Simulation summary

WSe2 (space group P6_3/mmc, no. 194) (at the lattice parameters of HfSe2) was studied in HSE, where its computed minimum direct band gap equals 1.084 eV. As measured, unstrained WSe2 (2H, P63/mmc) has a smallest direct gap of 1.78 eV (single crystal, 117 K, A exciton series limit, n = 2 to 5, thickness above 200 nm, exciton absorption series).

Within DFT-LDA, InB2N3 (space group C2/m, no. 12) (remark: doubtful: the gap is so narrow that the bands may be crossed or inverted) is found to have a computed minimum direct band gap of 0.051 eV.

Within HSE06@PBE, InAlO3 (space group P6_3/mmc, no. 194) (-0.75% (0001) biaxial strain) is found to have a computed minimum direct band gap of 4.429 eV.

Within HSE, HfSiC2 (space group P3m1, no. 156) (-0.5% (11-20) biaxial strain) is found to have a computed minimum direct band gap of 1.642 eV.

Within HSE, an atomically thin sheet of Cd2AsBr is found to have a computed minimum direct band gap of 0.628 eV.

CaSrTi2O6 (space group Pmm2, no. 25) (-1.5% biaxial strain parallel to (001), zero out-of-plane strain) was studied in r²SCANh, where its computed minimum direct band gap equals 3.786 eV.

HgZnS2 (space group P3m1) was studied in GW (G0W0@PBE), where its computed minimum direct band gap equals 0.907 eV.

Within HSE06@PBE, MgCdZn2Se4 (space group Pm, no. 6) is found to have a computed minimum direct band gap of 2.075 eV.

Within GW (G0W0@PBE), CaMg2As2 (space group P-3m1, no. 164) is found to have a computed minimum direct band gap of 2.327 eV.

An atomically thin sheet of Ge4P2BrCl was studied in GGA-PBEsol, where its computed minimum direct band gap equals 1.214 eV.

Within GLLB-SC, an atomically thin sheet of PbHgSe2 (both in-plane lattice constants changed by +1.5%) is found to have a computed minimum direct band gap of 0.640 eV.

LaOH (space group Fddd, no. 70) (at 9 GPa) was studied in HSE, where its computed minimum direct band gap equals 3.169 eV.

Within vdW-DF-cx, BaSe3 (space group P-421m) (+1.5% biaxial strain in the (001) plane) is found to have a computed minimum direct band gap of 1.075 eV. When unstrained BaSe3 (P-421m) is measured, the smallest direct gap is 1.7 eV (powder, optical absorption edge).

ScYN2 (space group P3m1, no. 156) was studied in r²SCAN, where its computed minimum direct band gap equals 1.093 eV.

Within HSE06@PBE, Ga2AlP3 (space group P3m1, no. 156) is found to have a computed minimum direct band gap of 2.392 eV.

BaTiO3 (space group C222_1, no. 20) (uniaxial strain ∥ [001]: +0.5%) was studied in PBEsol0, where its computed minimum direct band gap equals 4.369 eV. As measured, unstrained BaTiO3 (tetragonal, P4mm) has a smallest direct gap of 3.13 eV (single crystal, 298 K, from k^2 extrapolation, optical absorption edge).

Within r²SCAN, AlPb2TaO6 (space group Pmm2) is found to have a computed minimum direct band gap of 1.889 eV.

Within GGA-PBEsol, Sc5InN6 (space group C2/m, no. 12) is found to have a computed minimum direct band gap of 1.173 eV.

Within r²SCANh, GeZrO4 (space group R-3m, no. 166) is found to have a computed minimum direct band gap of 3.374 eV.

Within PBE0@PBE, ZrO2 (space group P4_2/nmc, no. 137) (-2.4% biaxial strain parallel to (001), zero out-of-plane strain) is found to have a computed minimum direct band gap of 7.059 eV. Experimentally, ZrO2 (tetragonal, P42/nmc) has a smallest direct gap of 5.87 eV (film, nanostructure, 5 nm layers in Al2O3 nanolaminate, Al2O3 absorption subtracted, optical transmission and reflection).

Within HSE06@PBE, PbZnO2 (space group P4mm, no. 99) (uniaxial strain ∥ [110]: +1.2%) is found to have a computed minimum direct band gap of 3.038 eV.

WMoSSe3 (space group Pmn2_1, no. 31) was studied in GFN1-xTB (tight binding), where its computed minimum direct band gap equals 0.908 eV.

Ge3SiO8 (space group P2/m, no. 10) (+2% biaxial strain parallel to (100), zero out-of-plane strain) was studied in DFT-LDA, where its computed minimum direct band gap equals 1.718 eV.

Within HSE, vacancy-ordered double perovskite Cs2PbCl6 (space group Fm-3m, no. 225) (at 6 GPa) is found to have a computed minimum direct band gap of 1.946 eV.

Within GGA-PBE, InGa2Al3N6 (space group P31m, no. 157) is found to have a computed minimum direct band gap of 1.976 eV.

Within HSE06@PBE, HfSi2N4 (space group P2_1/m, no. 11) is found to have a computed minimum direct band gap of 3.608 eV.

wurtzite SiGe (space group P63mc) was studied in DFT-LDA, where its computed minimum direct band gap equals 0.428 eV.

Within HSE06@PBE, PbGeO2 (space group P4/nmm, no. 129) is found to have a computed minimum direct band gap of 2.404 eV.

Within GGA-PBEsol, SiWO5 (space group I4mm, no. 107) is found to have a computed minimum direct band gap of 1.554 eV.

Li4MoCrO8 (space group Amm2, no. 38) (uniaxial strain ∥ [010]: -2.4%) was studied in LAK, where its computed minimum direct band gap equals 3.094 eV.

Hg2B2O5 (space group P-1, no. 2) was studied in HSE06@PBE, where its computed minimum direct band gap equals 4.355 eV.

Within HSE06@PBE, Ga3Al2P4As (space group Cm) is found to have a computed minimum direct band gap of 2.576 eV.